crystal, symmetry, system, functional, volume per atom [A^3/atom], expt.
RaCuScSe3 (radium copper scandium selenide), Cmcm, -, HSE06, 25.0, -
barium iron niobate, Fm-3m, -, r2SCAN, 13.4, -
TiTcO4 (titanium technetium oxide), I41md, -, r2SCAN, 10.8, -
sodium ferrate(V), Pmn21, -, r²SCAN+U, 12.5, -
DyAlGe (dysprosium aluminum germanide), Cmcm, -, PBE, 20.4, -
lithium ditellurite, C2/c, -, r²SCAN+rVV10, 13.0, Li2Te2O5 (P21/c): volume = 13.79 Å³/atom (diffraction)
α-cesium molybdate, Pnma, -, HSE06, 24.1, volume = 23.15 Å³/atom (diffraction)
defect chalcopyrite cadmium gallium selenide, I-4, -, HSE06, 26.4, volume = 25.28 Å³/atom (diffraction)
BaB2C6, P6/mmm, -, r2SCAN, 13.5, -
CN4Si2, C2, -, r²SCAN+rVV10, 12.7, -
Lu2Co3Si (lutetium cobalt silicide), P63/mmc, no spin, r2SCAN, 14.2, -
Rb2MgSiS4, Fddd, -, r²SCAN+rVV10, 28.3, -
Li2NdGa intermetallic, Fm-3m, -, r2SCAN, 19.1, -
Ba2CaCl6 (barium calcium chloride), Fm-3m, -, PBE, 28.5, -
rubidium manganese bromide, P63/mmc, -, r²SCAN+rVV10, 30.2, volume = 31.43 Å³/atom (diffraction)
Cr2S (chromium sulfide), Fm-3m, -, r2SCAN, 15.9, -